Simulation summary

crystal & symmetry & case & experimental value & method & remark & result \\
\hline
rhombohedral Gd1 Lu3 O6 & R3 & temperature: 300 & - & Boltzmann equation in r²SCAN & - & mean width of the phonons, as a share of their frequency, at 300 K by the Boltzmann equation in r2SCAN 1.92 %; share of the lattice thermal conductivity that is tunnelling between modes at 300 K by the Boltzmann equation in r2SCAN 2.58 % \\
orthorhombic F1 S1 Ti1 & Pmmn & - & - & r²SCAN+rVV10 & - & net magnetic moment 0.0 μB per atom \\
rhombohedral Hg1 In1 Sb1 Te1 & R3m & temperature: 300 & - & Boltzmann equation in PET-MAD, on a structure that the potential relaxed and DFT didn't & - & share of the lattice thermal conductivity that is tunnelling between modes at 300 K by the Boltzmann equation in a learned potential 3.24 %; share of the heat-carrying phonons' scattering that is by four-phonon collisions at 300 K by the Boltzmann equation in a learned potential 35.2 %; free path beyond which half of the heat is carried at 300 K by the Boltzmann equation in a learned potential 25.9 nm; lattice thermal conductivity along a at 300 K by the Boltzmann equation in a learned potential 1.91 W/(m K); lattice thermal conductivity along b at 300 K by the Boltzmann equation in a learned potential 1.91 W/(m K); lattice thermal conductivity along c at 300 K by the Boltzmann equation in a learned potential 1.58 W/(m K) \\
hexagonal N1 Sc2 Se1 & P63/mmc & - & - & r2SCAN & - & root-mean-square Fermi velocity 3.93 10⁵ m/s; plasma frequency along a 4.24 eV; plasma frequency along b 4.24 eV; plasma frequency along c 1.03 eV \\
(101)-oriented tetragonal Dy1 La1 O5 S2 Ti2 surface & I4mm & - & - & r2SCAN & - & surface energy 1.0 J/m² \\
tetragonal Cu2 Lu1 O4 & I41/a & - & - & Meep, on r²SCAN+U with the gap of HSE06 & - & wire-grid extinction ratio at 193 nm 9.7 dB; wire-grid transmittance at 193 nm 41 % \\
cubic Bi2Sn2O7 & - & - & - & r2SCAN & - & volume 14 Å³ per atom \\
orthorhombic Au1 Cs7 O1 Rb2 & Cmcm & - & - & r2SCAN & the magnetic order is undecided & net magnetic moment 0.0 μB per atom \\
HfS3 & P21/m & - & - & G₀W₀@r²SCAN (with r²SCAN's spin-orbit coupling added) & - & calculated least direct gap by G0W0 with spin-orbit coupling 2.38 eV; calculated excess of the least direct gap over the band gap by G0W0 with spin-orbit coupling 0.03 eV \\
rhombohedral Hg3 O12 Sr1 Ti4 & R3 & - & - & r²SCANh & - & calculated least direct gap 3.24 eV; calculated band gap with spin-orbit coupling 3.14 eV; density 7.79 g/cm³; energy above competing phases 39 meV/atom \\
trigonal Nb4 O15 Sr5 & P321 & - & Nb4 O15 Sr5 (P-3c1): band gap = 4.04 eV (powder, diffuse reflectance onset) & HSE06 & - & calculated band gap 4.3 eV \\
HgCdTe2 & P3m1 & (11-20) surface & - & r2SCAN & - & surface energy 0.2 J/m² \\
tetragonal Ir2 Pa2 Sn1 & P4/mbm & - & - & r2SCAN & - & formation energy -0.9 eV per atom \\
orthorhombic Be2 Ge1 N4 Si1 & Pmn21 & - & - & Boltzmann equation in r²SCAN & - & share of the lattice thermal conductivity that is tunnelling between modes at 300 K by the Boltzmann equation in r2SCAN 0.00 %; ratio of the best direction's lattice thermal conductivity to the worst's at 300 K by the Boltzmann equation in r2SCAN 1.33; lattice thermal conductivity in its worst direction at 300 K by the Boltzmann equation in r2SCAN 69.80 W/(m K); mean width of the phonons, as a share of their frequency, at 300 K by the Boltzmann equation in r2SCAN 0.20 %; mean lattice thermal conductivity in r2SCAN at 300 K 82.3 W/(m K) \\
tetragonal Cs3 I2 Li1 Se2 Zn1 & I-4m2 & - & - & r2SCAN & - & volume 35 Å³ per atom \\
orthorhombic As1 Hg2 Sb1 & Pca21 & - & - & r²SCAN+rVV10 & - & density 9.27 g/cm³; cohesive energy 1.79 eV/atom; states at Fermi level 0.037 per eV per atom \\
Ta2W3Si10 & C2/m & (20-3) surface & - & r2SCAN & - & surface energy 2.4 J/m² \\
tetragonal Al4 In5 P9 & I-4m2 & - & - & r²SCAN+rVV10 & - & formation energy -0.5 eV per atom \\
cubic Cr3 Cs1 Ni2 O12 Tl1 & P213 & - & - & r²SCAN+U & the magnetic order is undecided & largest atomic moment 1.70 μB; magnetisation 0.00 T; lead of parallel spins over the best other order -1 meV per magnetic atom \\
rhombohedral Ga4 P4 S1 Zn1 & R3m & temperature: 300 & - & r²SCAN+rVV10 & - & lattice thermal conductivity along c at 300 K by the Boltzmann equation in r2SCAN 34.81 W/(m K) \\
orthorhombic Hg2 K1 & Imma & - & - & PBEsol & - & bulk modulus 21 GPa \\
monoclinic In1 Se4 Zr2 & P2/m & - & - & phonons alone in r²SCAN, at 300 K & - & mean free path of electrons at 300 K in r2SCAN, with any correction for spin-orbit coupling 3.0 nm; phonon-limited resistivity at 300 K in r2SCAN, with any correction for spin-orbit coupling 110.30 μΩ cm \\
LiSe & C2/m & - & - & r²SCAN+D4 & - & formation energy -1.0 eV per atom \\
orthorhombic Mo1 Si1 Ti2 & Ama2 & - & - & r2SCAN & the magnetic order is undecided & largest atomic moment 0.17 μB; magnetisation 0.00 T; size of the spin polarisation at Fermi level 0.00 %; lead of parallel spins over the best other order -1 meV per magnetic atom \\